LuAuSi (P6̄m2)
functional: r2SCAN
lattice parameter a: 4.281 angstrom
unit cell dimension c: 7.203 angstrom
ρ_calc: 11.62 g/cc
mean nearest-neighbor separation: 2.653 angstrom
minimum first-shell distance around Lu: 2.911 angstrom
maximum distance from Lu to its first-shell neighbors: 3.601 angstrom
experiment: a = 4.267 Å (single crystal, single-crystal diffractometry)

In₄NSb₃ (R3m), under 1.5 GPa
functional: r2SCAN
lattice parameter a: 4.326 angstrom
unit cell dimension c: 43.17 angstrom
ρ_calc: 5.971 g/cc
mean nearest-neighbor separation: 2.567 angstrom
minimum first-shell distance around Sb: 2.737 angstrom
maximum distance from Sb to its first-shell neighbors: 2.830 angstrom

Cd₂PtSn (Cmc2₁), -0.5% strain applied along the [001] axis
functional: r2SCAN
lattice parameter a: 4.014 angstrom
b-axis length: 9.810 angstrom
unit cell dimension c: 8.537 angstrom
ρ_calc: 10.64 g/cc
mean nearest-neighbor separation: 2.775 angstrom
minimum first-shell distance around Cd: 2.815 angstrom

Ti₂GaN MAX phase
functional: r2SCAN
lattice parameter a: 2.997 angstrom
unit cell dimension c: 13.25 angstrom
ρ_calc: 5.782 g/cc
mean nearest-neighbor separation: 2.252 angstrom
minimum first-shell distance around Ti: 2.080 angstrom
maximum distance from Ti to its first-shell neighbors: 2.080 angstrom
experiment: a = 3 Å (hexagonal), density 5.75 g/cm³ (theoretical density from lattice parameters)